{"formula": "Hf2Ti4HgC4Cl3", "sg": "P-3m1, No. 164", "case": "(0001) facet", "xc": "DFT (r2SCAN)", "remark": "on the Cl side of (0001), O next to Ti, H to C and Ti", "r2SCAN E_act for surface dissociation of H2O (gas-phase initial state) [eV]": 0.11, "r2SCAN activation energy for dissociation of adsorbed H2O [eV]": 0.79, "r2SCAN TS energy for H2O dissociation relative to the gas-phase molecule and clean surface [eV]": 0.11}
{"formula": "LiAg2CeF6", "sg": "Fm-3m, No. 225", "xc": "r2SCAN+U", "remark": "the magnetic order is undecided", "net magnetization [μB/atom]": 0.08}
{"formula": "PbZr23Sn8O64", "sg": "P-42m, No. 111", "xc": "DFT (r2SCAN)", "average volume per atom [Å^3/atom]": 11.3}
{"formula": "GdGe39SbTe8Se31", "sg": "P1, No. 1", "xc": "DFT (r2SCAN)", "bulk elastic modulus [GPa]": 17}
{"formula": "silicon carbide", "sg": "Pbca, No. 61", "xc": "DFT (r2SCAN)", "DOS effective mass of electrons mde [m_0]": 0.68, "hole density-of-states effective mass [m_0]": 0.97, "smallest splitting between the lowest and next conduction bands near the conduction band minimum [eV]": 0.13, "lightest principal electron mass [m_0]": 0.35, "largest principal value of the conduction-band effective mass tensor [m_0]": 0.64, "splitting between the spin-up and spin-down conduction band minima [eV]": 0.00, "experimental value": "SiC (phase not stated): electron mass = 0.6 m_e (mean value)"}
{"formula": "Al3VO6", "sg": "R3, No. 146", "case": "ion: Cu, by: interstitial, directions: 1", "xc": "HSE06 (on a learned potential's structures, which DFT didn't relax again where its forces were small, with any size correction from that potential's own relaxations, and in HSE06's lattice)", "HSE06-calculated migration energy Em of Cu_i along the easiest route [eV]": 2.48}
{"formula": "2H-molybdenum ditelluride", "sg": "P63/mmc, No. 194", "xc": "hybrid DFT (HSE06)", "calculated direct band gap [eV]": 1.40, "bandgap calculated with spin–orbit coupling (SOC) [eV]": 1.15, "experimental value": "smallest direct gap = 1.03 eV (room-temperature photoluminescence), band gap = 0.85 eV (ionic gate spectroscopy)"}
{"formula": "PaPt2In", "sg": "Pnma, No. 62", "xc": "DFT (r2SCAN)", "average volume per atom [Å^3/atom]": 20.8}